Simulation summary

| Compound | Symmetry | Case | Functional | Result | lab value |
|---|---|---|---|---|---|
| C₄H₆Cl₁₀Ge₄ | P-1 | - | HSE06+D3 | lattice constant a 6.385 Å; length of lattice vector b 8.587 Å; length of lattice vector c 9.340 Å; volumetric mass density 2.336 g cm⁻³; average distance from each atom to its closest neighbor 1.669 Å | - |
| orthorhombic Ti₃Sn | - | at 12 GPa | r2SCAN | lattice constant a 5.568 Å; length of lattice vector b 10.22 Å; length of lattice vector c 4.613 Å; volumetric mass density 6.640 g cm⁻³; average distance from each atom to its closest neighbor 2.736 Å; shortest bond length from Sn to its first coordination sphere 2.783 Å | Ti3Sn (Cmcm): a = 5.87, b = 10.37, c = 4.76 Å (93 K, powder X-ray diffraction, on the paper's own axes); Ti3Sn (P63/mmc) at ambient pressure: density 6 g/cm³ |
| CuGaTeS | Cc | ε_biax = -1% in the (001) plane | HSE06 | lattice constant a 7.994 Å; length of lattice vector b 7.997 Å; length of lattice vector c 6.874 Å; volumetric mass density 5.359 g cm⁻³; average distance from each atom to its closest neighbor 2.384 Å; shortest bond length from Cu to its first coordination sphere 2.315 Å | - |
| YAg2Ga2 | I4/mmm | at 5 GPa | r2SCAN | lattice constant a 4.189 Å; length of lattice vector c 10.61 Å; volumetric mass density 7.926 g cm⁻³; average distance from each atom to its closest neighbor 2.601 Å; shortest bond length from Ag to its first coordination sphere 2.563 Å; maximum first-shell bond length around silver 2.563 Å | - |
| Fe5Si7 | I4mm | -3% biaxial strain in the (001) plane | PBEsol | lattice constant a 7.147 Å; length of lattice vector c 5.664 Å; volumetric mass density 5.462 g cm⁻³; average distance from each atom to its closest neighbor 2.243 Å; shortest bond length from Fe to its first coordination sphere 2.171 Å; maximum first-shell bond length around iron 2.472 Å | - |
| CaSmCrO4 | Cmc21 | - | PBE+U | lattice constant a 5.391 Å; length of lattice vector b 11.79 Å; length of lattice vector c 5.618 Å | - |
| C₁₆H₈Br₂N₂O₂ | P2₁/c | - | HSE06+D3 | lattice constant a 13.74 Å; length of lattice vector b 4.526 Å; length of lattice vector c 11.88 Å; volumetric mass density 2.013 g cm⁻³; average distance from each atom to its closest neighbor 1.225 Å; β (conventional cell) 110.3 degrees | a = 13.794, b = 4.462, c = 11.963 Å (single crystal, 298 K, single-crystal X-ray diffraction, on the paper's own axes) |
| MnB4 | Immm | spins 120° spiral | PBEsol | lattice constant a 2.931 Å; length of lattice vector b 4.586 Å; length of lattice vector c 5.347 Å; volumetric mass density 4.536 g cm⁻³; average distance from each atom to its closest neighbor 1.772 Å | MnB4 (monoclinic): density 4.45 g/cm³ (theoretical density) |